NbMo3C2N2 (Pm), -2.4% biaxial strain in the (010) plane
functional: r2SCAN meta-GGA
N(E) within ~0.2 eV of EF: 0.294 states/eV per atom
E(ε) − E(0): 30.81 meV atom⁻¹
mean biaxial stress (tension positive): -19.24 GPa

TiHf2CN2 (I4mm)
functional: PW91
N(E) within ~0.2 eV of EF: 0.316 states/eV per atom

Ga2Ge2O7 (Fd-3m)
functional: DFT (PBE)
bulk modulus K: 198 GPa

trizinc diphosphide (Zn3P2) (Pn-3m), pressurized to 4 GPa
functional: r2SCAN meta-GGA
mean atomic volume: 17.2 Å3/atom
measured: Zn3P2 (P42/nmc) at ambient pressure: volume = 18.59 Å³/atom (diffraction)

IrTi3Si4 (Pm), -3% uniaxial deformation along [001]
functional: DFT-LDA
N(E) within ~0.2 eV of EF: 0.535 states/eV per atom
E(ε) − E(0): 5.527 meV atom⁻¹
uniaxial normal stress (compression negative): -4.279 GPa

MnZnSrF7 (C2)
functional: PBE+U
E_f: -3.13 eV per atom

MgNiFe4O8 (F-43m)
functional: rigid-ion Morse (force field)
mean atomic volume: 10.3 Å3/atom

Pb2HgTe3 (Immm)
functional: DFT (PBEsol)
remark: doubtful: it includes the strain energy of another functional's geometry
E_f: -0.21 eV per atom

LaPIn2O6 (P-3m1)
functional: MACE-MPA-0+D3(BJ) (machine-learned potential)
Hill shear modulus: 38.79 GPa
Hill-averaged Young's modulus: 105.4 GPa
elastic constant C11: 187.1 GPa
elastic constant C12: 130.2 GPa
elastic constant C13: 85.84 GPa
elastic constant C33: 156.9 GPa

Ti2HfPb3O9 (P4/mmm)
functional: DFT (PBEsol)
direction-averaged hole mass mh (harmonic mean): 0.413 m0

Ti2Ta2Ni2B (I-4m2)
functional: DFT (PBE)
largest atomic spin magnetic moment: 0.000 μB

TiNb3C2N2 (R3m)
functional: PET-OMat-S (machine-learned potential)
mean atomic volume: 11.0 Å3/atom